layered hexagonal ScN, uniaxial strain ∥ [0001]: -3%
functional: revPBE+D3(BJ)-ATM
softest optical mode frequency at q = 0 (negative if unstable): 285.3 1/cm

ZrTiO<sub>4</sub> (P-4m2, No. 115), P = 2.5 GPa
functional: GW (G0W0 from PBE)
calculated band gap: 3.9 eV
experimental value: ZrTiO4 (alloy, Pbcn) at ambient pressure: band gap 3.65 eV (diffuse reflectance at room temperature)